Simulation summary

1. ordered CsNa₀.₅Li₀.₅Te₀.₇₅Se₀.₂₅ (No. 42): r²SCAN formation energy from the elements -1.25 eV atom⁻¹
2. Ni₃AgAu₂In₆ (No. 148), biaxially strained by +4.5% in the (0001) plane: r²SCAN lattice strain Δd/d0 of the (0001) planes -2.774 %
3. YZnSn2 (P4/nmm): HISS atomic volume 23.1 A^3/atom
4. Bi12SnO20 (I23), -3.6% uniaxial strain along [111]: vdW-DF3-opt1 calculated band gap 2.34 eV [expt.: unstrained Bi12SnO20 (I23): band gap 2.86 eV (powder, 295 K, diffuse reflectance)]
5. SnTe (tin telluride) (No. 131): GGA-PBEsol ρ_calc 5.770 g/cc, average nearest-neighbor distance ⟨dNN⟩ 2.974 Å, unit-cell edge length a 4.022 Å, unit-cell edge length c 8.763 Å, average Sn-site bond length (4 nearest neighbors) 2.974 Å [expt.: SnTe (cubic, Fm-3m): density 6.45 g/cm³]
6. ordered PtSe₀.₇₅S₀.₂₅ (No. 121): optB88-vdW atomic volume 21.6 A^3/atom
7. ordered Al₀.₇₅Ga₀.₂₅P₀.₅As₀.₅ (No. 38): r²SCAN ε(0) 10.5
8. Y₂PTe (No. 166): GGA-PBEsol calculated band gap 0.00 eV
9. V₂Ru₅Ir (No. 38): r2SCAN+D3(BJ)-ATM DOS within ~0.2 eV of EF 1.294 states/eV per atom
10. In₂Ga₂N₃As (No. 25), using the In₂Al₂N₃As cell parameters: PET-OMat-S (machine-learned potential) (remark: without LO-TO splitting) maximum zone-center phonon frequency (no LO-TO splitting) 558 1/cm
11. Nb₁₀CoRh (No. 12), biaxially strained by -1.5% in the (100) plane: PET-OMat-S (machine-learned potential) lowest zone-center optical phonon frequency (negative if imaginary) 62.12 1/cm
12. AlBNP (No. 156), pressurized to 15 GPa: HSE06 calculated direct gap Eg,dir 2.564 eV
13. AgCu₃ (No. 47): SCAN+rVV10 (remark: doubtful) average Fermi velocity 9.788 10⁵ m/s
14. TiBiS₂ (No. 187): GGA-PBEsol net spin moment 0.05 Bohr magnetons per atom
15. ordered AlP₀.₄As₀.₂Sb₀.₄ (No. 160): PET-OMat-S (machine-learned potential) GH 34.46 GPa, Young's modulus (Voigt–Reuss–Hill average) 87.12 GPa, C11 109.7 GPa, C12 36.57 GPa, C13 33.50 GPa, C33 127.9 GPa
16. ordered Cs₀.₂₅Rb₀.₅K₀.₂₅H (No. 123): PBEsol+D3(BJ) (remark: without LO-TO splitting) maximum zone-center phonon frequency (no LO-TO splitting) 693 1/cm
17. ordered Sr₀.₅Ca₀.₅Al₂O₄ (No. 216): MACE-MPA-0 (machine-learned potential) lowest zone-center optical phonon frequency (negative if imaginary) 153.1 1/cm
18. MnFe₂Pt₃ (No. 10), using the MnFe₂Ni₃ cell parameters: TASK net spin moment 1.69 Bohr magnetons per atom
19. Ag₈SF₆ (No. 148): SG4 formation energy from the elements -0.71 eV atom⁻¹
20. Al2In2N2PAs (Pmm2), +2% biaxial strain in the (100) plane, other dimensions held: GGA-PBEsol (remark: without LO-TO splitting) maximum zone-center phonon frequency (no LO-TO splitting) 543 1/cm
21. ordered Si₀.₁₂₅Ge₀.₈₇₅ (No. 121): PET-OMat-S (machine-learned potential) atomic volume 23.4 A^3/atom
22. Cu₂VTeS₃ (No. 8): LDA DOS within ~0.2 eV of EF 0.554 states/eV per atom
23. BaNiPF (P4/nmm): PBEsol+DMFT calculated band gap 0.00 eV
24. CaSnO₃ (calcium stannate) (No. 148): HSE06 calculated direct gap Eg,dir 5.145 eV
25. NaIn₃P₂S₂ (No. 115): HSE06 calculated band gap 1.78 eV
26. PdAgCu (No. 156): GGA-PBEsol product of resistivity and electron mean free path, averaged over directions 8.926 10⁻¹⁶ Ω m², bulk resistivity × MFP, basal plane 7.993 10⁻¹⁶ Ω m², ρλ figure of merit for c-axis transport 11.64 10⁻¹⁶ Ω m², ν_VRH 0.347, isotropic aggregate VP 4.640 km/s, shear sound speed (polycrystalline) 2.247 km/s
27. Cd₃SnSe₄ (No. 121), +2% [100] uniaxial strain, lateral dimensions fixed: MACE-MPA-0 (machine-learned potential) (remark: without LO-TO splitting) maximum zone-center phonon frequency (no LO-TO splitting) 146 1/cm
28. CoPdAgIn (No. 47), using the PtPdAgIn cell parameters: GGA-PBEsol (remark: without LO-TO splitting) maximum zone-center phonon frequency (no LO-TO splitting) 182 1/cm
29. W₂Ru₅Cu (No. 38): r²SCAN ρ_calc 14.07 g/cc, average nearest-neighbor distance ⟨dNN⟩ 2.655 Å, unit-cell edge length a 4.320 Å, b-axis lattice constant 5.470 Å, unit-cell edge length c 9.353 Å, average Cu-site bond length (12 nearest neighbors) 2.684 Å
30. IrWO₄ (No. 109): TM (remark: doubtful: a missing or small moment may come from starting with too little spin, or none) largest single-site spin moment (m_max) 0.000 Bohr magnetons
31. Rb₂PtSe₂ (No. 71): r²SCAN unit-cell edge length a 3.796 Å, b-axis lattice constant 7.641 Å, unit-cell edge length c 10.17 Å, ρ_calc 5.897 g/cc, average nearest-neighbor distance ⟨dNN⟩ 2.892 Å, mean nearest-neighbour (NN) distance of platinum for a coordination number of 4 2.498 Å
32. Te₂Se (No. 58): LDA calculated direct gap Eg,dir 0.291 eV